{"formula": "LaCuOS", "sg": "P4/nmm", "case": "+0.5% biaxial strain in the (110) plane", "observed": "unstrained LaCuOS (P4/nmm): volume 17.00 Å³/atom (diffraction)", "xc": "PET-OMat-S (machine-learned potential)", "volume [Å³/atom]": 17.1}
{"formula": "SnP", "sg": "Fm-3m", "case": "on the lattice of SnAs", "xc": "PET-OMat-S (machine-learned potential)", "shear modulus (Hill average) [GPa]": 30.97, "Young's modulus (Hill average) [GPa]": 73.90, "elastic constant C11 [GPa]": 96.42, "elastic constant C12 [GPa]": 11.99, "elastic constant C44 [GPa]": 25.13}
{"formula": "In₃GaN₃As", "sg": "P3m1, no. 156", "case": "+2% equibiaxial strain in (112̄0), other strain components zero", "xc": "GFN1-xTB (tight binding)", "remark": "without LO-TO splitting", "highest zone-center phonon [cm-1]": 429}
{"formula": "Hf₃SnO₈", "sg": "Amm2, no. 38", "xc": "GGA-PBE", "volume [Å³/atom]": 11.6}
{"formula": "Ta2Nb4AsP5", "sg": "Cm", "xc": "vdW-DF-cx", "remark": "doubtful: it includes the strain energy of another functional's geometry", "formation energy [eV/atom]": -0.98}
{"formula": "Sb₂SeTe₂", "case": "2D sheet", "xc": "r²SCAN", "lowest optical phonon at the zone centre (negative if imaginary) [cm⁻¹]": 41.87}
{"formula": "ordered ZnS₀.₆Te₀.₄", "sg": "C2, no. 5", "xc": "GGA-PBEsol", "volume [Å³/atom]": 22.3}
{"formula": "ordered Zn₀.₅Hg₀.₅S", "sg": "P4̄m2, no. 115", "case": "uniaxial strain ε = +0.75% along [100]", "xc": "GGA-PBE", "remark": "without LO-TO splitting", "highest zone-center phonon [cm-1]": 289}